1. P2S3 (P21/c), in the As2S3 lattice: HISS calculated minimum direct band gap 3.525 eV
2. Cd3Zn3S2Te4 (Cm), (001) in-plane biaxial strain of +1.5%: LC-ωPBE calculated E_gap 5.91 eV
3. ScZnAlO4 (R3m), +2.4% uniaxial strain along [0001]: MACE-MPA-0 (machine-learned potential) total energy per atom referenced to zero strain 4.047 meV atom⁻¹, uniaxial stress (tension positive) 4.887 GPa
4. CsLiO (P4/nmm): DFT (LDA) directional harmonic mean hole mass ⟨1/mh*⟩⁻¹ 1.711 mₑ
5. VP (I41md): DFT (r2SCAN) volume 13.2 A^3/atom [measured: VP (P63/mmc): volume 13.62 Å³/atom (diffraction)]
6. wurtzite MgSe (P63mc), -1.5% biaxial strain in the (10-10) plane: DFT (r2SCAN) total energy per atom referenced to zero strain 2.650 meV atom⁻¹, mean in-plane stress σ∥ (positive = tensile) -1.073 GPa
7. InGaB2N4 (Amm2), under uniaxial strain of +3.6% in the [010] direction, other dimensions fixed: hybrid DFT (HSE06) calculated minimum direct band gap 2.960 eV
8. cubic perovskite CsMgCl3 (Pm-3m), at 4 GPa: hybrid DFT (HSE06) calculated minimum direct band gap 6.196 eV [measured: CsMgCl3 (P63/mmc) at ambient pressure: band gap 8.5 eV]